First-principles data

orthorhombic CuNi (space group Pmmn) was studied in LAK (remark: doubtful: it includes the strain energy of another functional's geometry), where its energy per atom referenced to the P-6m2 atomic arrangement equals -14.12 meV/atom.

A sheet of NbSe2 was studied in SevenNet-0 (machine-learned potential) (remark: without LO-TO splitting), where its highest-frequency Γ mode without LO–TO splitting equals 270 1/cm.

tetragonal CaO6Ru2Sr (space group I-42m) was studied in GGA-PBE, where its total magnetic moment per atom equals 0.4 μB per atom.

trigonal Ag2Co3Cu (space group P3m1) was studied in MACE-MPA-0 (machine-learned potential), where its V/N equals 14 Å³ per atom.

monoclinic ordered W0.5Mo0.5O3 (space group P21) (ε_[010] = -1.5%, uniaxial) was studied in PBE0@PBE, where its calculated bandgap equals 3.5 eV.

Within GGA-PBE, θ-NTa (biaxially strained by -1.5% in the (0001) plane) is found to have a D(E) averaged from about 0.2 eV below to about 0.2 eV above EF of 0.033 states/eV per atom, an E_strained − E_unstrained of 12.68 meV/atom and a mean in-plane normal stress in the tension-positive convention of -12.49 GPa.

FeB-type TiSi (space group Pnma) was studied in r²SCAN, where its lattice parameter a equals 6.511 Å, its cell parameter along the b axis equals 3.633 Å, its lattice constant c equals 4.991 Å, its calculated density equals 4.273 g cm⁻³, its average nearest-neighbor distance ⟨dNN⟩ equals 2.476 Å and its shortest Si–neighbor distance in the first coordination shell equals 2.390 Å. Measurements on TiSi (Pnma) find a = 6.55, b = 3.64, c = 4.99 Å (published cell of synthetic TiSi, on the paper's own axes) and a density of 4.24 g/cm³ (yeite, FeB type, single crystal, calculated from EBSD cell and empirical formula).

berlinite AlPO4 (space group P3121) (+1% biaxial strain in the (0001) plane) was studied in GGA-PBE, where its E_strained − E_unstrained equals 0.391 meV/atom and its mean in-plane normal stress in the tension-positive convention equals 0.644 GPa.

cubic ClCsO4 (ε_[110] = +0.5%, uniaxial) was studied in GGA-PBE, where its electron effective mass equals 0.57 m_0.

Within GGA-PBEsol, Sc2InAlO6 (space group R3) is found to have an electron effective mass of 0.49 m_0.

Within HSEsol+SOC, ScAlN2 (space group R-3m) is found to have a calculated smallest direct gap of 3.857 eV.

rhombohedral ordered Ga0.5Al1.5O3 (space group R3) (biaxially strained by -0.75% in the (11-20) plane) was studied in GGA-PBEsol (remark: doubtful), where its harmonic mean of the directional hole effective masses equals 1.732 m_0.

orthorhombic S3W (space group Imma) (biaxially strained by -1% in the (010) plane) was studied in optB88-vdW, where its D(E) averaged from about 0.2 eV below to about 0.2 eV above EF equals 0.521 states/eV per atom.

orthorhombic ordered WGe0.2Si1.8 (space group Fmm2) was studied in PET-MAD-S 1.6 (machine-learned potential) (remark: without LO-TO splitting), where its highest-frequency Γ mode without LO–TO splitting equals 438 1/cm.

Within GGA-PBEsol, tetragonal ordered AlAs0.8Sb0.2 (space group I-4m2) (+1% (001) biaxial strain, out-of-plane dimension fixed) is found to have an E_strained − E_unstrained of 2.169 meV/atom and a mean in-plane normal stress in the tension-positive convention of 1.464 GPa.

Within HSE06@PBE, a two-dimensional (2D) nanosheet of HfSTe (strained +0.75% along both in-plane axes) is found to have a calculated bandgap of 0.8 eV.

rock-salt ClK was studied in PBE+D3(BJ), where its Poisson's ratio (Hill) equals 0.281, its polycrystalline P-wave velocity equals 4.229 km s⁻¹, its transverse wave speed cT in a polycrystalline solid equals 2.334 km s⁻¹ and its elastic Debye temperature θD equals 247.9 K. Experimentally, ClK (Fm-3m) has a Poisson's ratio of 0.278 (rock salt, 295 K, Hill average from single-crystal elastic constants, ultrasonic pulse), a longitudinal speed of sound of 3.92 km/s (298 K), a transverse speed of sound of 2.17 km/s (from the shear modulus and density) and a Debye temperature of 227 K (298 K, calorimetric, room temperature fit).

rhombohedral B4GaN5 (space group R3m) (biaxially strained by +2% in the (10-10) plane) was studied in GFN1-xTB (tight binding) (remark: doubtful: the gap is so narrow that the bands may be inverted), where its harmonic mean of the directional hole effective masses equals 2.893 m_0.

Within GGA-PBE, W2TiVO8 (space group Immm) (+2.4% biaxial strain in the (001) plane) (remark: not the ground state) is found to have a lattice parameter a of 5.899 Å, a cell parameter along the b axis of 6.806 Å, a lattice constant c of 6.801 Å, a calculated density of 7.231 g cm⁻³, an average nearest-neighbor distance ⟨dNN⟩ of 1.984 Å and a shortest V–neighbor distance in the first coordination shell of 1.919 Å.

Within r2SCAN+rVV10, tetragonal ordered Ge0.5Si0.5C (space group P-4m2) is found to have a formation enthalpy of 0.0 eV per atom.

monoclinic GeHfO8Si2 (space group Pm) (+3% (010) biaxial strain, out-of-plane dimension fixed) was studied in optB86b-vdW, where its electron effective mass equals 0.49 m_0.

cubic Co2Mg11 (space group I-43m) was studied in AM05 (remark: doubtful: it includes the strain energy of another functional's geometry), where its formation enthalpy equals 0.1 eV per atom.

Within PET-MAD-S 1.6 (machine-learned potential), monoclinic HfN4TiZr2 (space group C2/m) is found to have an isotropic shear modulus μ (Hill approximation) of 133.6 GPa, a VRH Young's modulus of 332.4 GPa, a Poisson's ratio (Hill) of 0.244, a polycrystalline P-wave velocity of 6.831 km s⁻¹, a transverse wave speed cT in a polycrystalline solid of 3.976 km s⁻¹ and an elastic Debye temperature θD of 583.2 K.

tetragonal NSiTi (space group I41md) (biaxially strained by +1.6% in the (001) plane) was studied in MACE-MPA-0 (machine-learned potential), where its E_strained − E_unstrained equals 2.949 meV/atom and its mean in-plane normal stress in the tension-positive convention equals 2.400 GPa.